Calculated properties

With PET-OMat-S (machine-learned potential), we obtain for orthorhombic ScSi4V (No. 22) a volume of 15 Å³ per atom. With PBEsol, we obtain for α-C2La a volume of 16 Å³ per atom. Experimentally, C2La (I4/mmm) has a volume of 16.95 Å³/atom (diffraction). With GFN1-xTB (tight binding), we obtain for Cu4I3Cl (P-43m) a volume of 27 Å³ per atom. Calculations on ScGaO3 (R3c) with PBE yield a volume of 11 Å³ per atom. With LDA, we obtain for LiBiHfTiO6 (R3) a volume of 12 Å³ per atom. With MACE-MPA-0 (machine-learned potential), we obtain for tetragonal BeTa2 (No. 140) a volume of 15 Å³ per atom. Calculations on monoclinic Ge3PbTe4 (No. 8) with PET-OMat-S (machine-learned potential) yield a volume of 30 Å³ per atom. With PBEsol+D3(BJ), we obtain for Li3Cl2I (I4/mmm) a volume of 19 Å³ per atom.